Simulation summary

1. In2GaP2As (Cm): hybrid DFT (HSE06) calculated band gap 1.17 eV
2. CoPt2 (No. 71), constrained to the RhPt2 lattice: hybrid DFT (HSE06) calculated band gap 0.00 eV
3. Zr4CdGa (No. 97), uniaxial strain ∥ [110]: -1%: DFT (LDA) calculated band gap 0.00 eV
4. ordered Mg0.5Zn0.5Pd (No. 123): hybrid DFT (HSE06) calculated band gap 0.00 eV
5. YAg4Al (F-43m), on the lattice of YAg4In: hybrid DFT (HSE06) calculated band gap 0.00 eV
6. Ti3MoCuNi (No. 139), +2% (110) biaxial strain: hybrid DFT (HSE06) calculated band gap 0.00 eV
7. TiSe (No. 194), uniaxial strain ∥ [0001]: -1%: PBEsol+DMFT calculated band gap 0.00 eV
8. LuPO4 (No. 125): ωB97X calculated band gap 11.74 eV [measured: LuPO4 (I41/amd): band gap 8.3 eV]
9. Na2InNbO4 (No. 121): GAM (remark: doubtful: it relaxed to a cell whose proportions differ from the given one's by over 8%) calculated band gap 2.56 eV
10. BaSe3 (No. 113), uniaxial strain ∥ [100]: +3.6%: LMBJ calculated band gap 1.46 eV [measured: unstrained BaSe3 (P-421m): band gap 1.6 eV (powder, optical absorption edge)]
11. KNaIn2Br4 (No. 10): hybrid DFT (HSE06) calculated band gap 3.21 eV
12. Ge8Si7C (No. 160): HISS calculated band gap 0.00 eV